DSH predicts that Mg₂SrP₂ (P3̄m1) has a theoretical smallest direct gap of 3.241 eV.
PBEsol gives AlBN₂ (P4̄m2) (strained +2.25% in shear between [100] and [001]) a theoretical smallest direct gap of 2.928 eV.
evGW@r²SCAN predicts that AlGa₃NP₃ (Pmm2) has a theoretical smallest direct gap of 1.796 eV.
HSE06 gives RhNaCs₂I₄Br₂ (C2/m) a theoretical smallest direct gap of 2.492 eV.
HSE06 gives MoV₂O₈ (Cmm2) (uniaxial strain ∥ [010]: -2.25%) a theoretical smallest direct gap of 2.734 eV.
rVV10 predicts that ZrHf₂S₂Se₄ (C2/m) ((001) biaxial strain, ε = -1%) has a theoretical smallest direct gap of 0.630 eV.
HSE06 predicts that Al₃InP₄ (Pmm2) has a theoretical smallest direct gap of 2.206 eV.
B3PW91 gives RbKZnO2 (I4mm) a theoretical smallest direct gap of 3.816 eV.
rVV10 predicts that Zr₃S₂Se₄ (P3̄m1) (under biaxial strain of +2% in the (0001) plane, other dimensions fixed) has a theoretical smallest direct gap of 0.724 eV.
LDA (VWN) predicts that zinc-blende BP (uniaxial strain ∥ [110]: -2%) has a theoretical smallest direct gap of 3.068 eV. As measured, BP (F-43m) has a smallest direct gap of 4.25 eV (film, photo- and electroreflectance).
MVS gives SnSiGe₂ (P3m1) a theoretical smallest direct gap of 0.170 eV.
r2SCAN gives SeO₂ (P2₁2₁2₁) (remark: doubtful: two programs disagree under PBEsol) a theoretical smallest direct gap of 3.787 eV.
HSE06+D3 predicts that InSe (C2/m) ((100) biaxial strain, ε = +0.75%) has a theoretical smallest direct gap of 2.159 eV. In experiments on unstrained InSe (layered), the smallest direct gap is 1.42 eV (optical).
HSE06 predicts that Rb2TlSbO4 (Imm2) has a theoretical smallest direct gap of 3.987 eV.
HISS gives BeMg2O3 (Imm2) a theoretical smallest direct gap of 6.902 eV.
LDA gives Sc2GaN3 (I4/mmm) (+1% biaxial strain in the (001) plane) a theoretical smallest direct gap of 0.414 eV.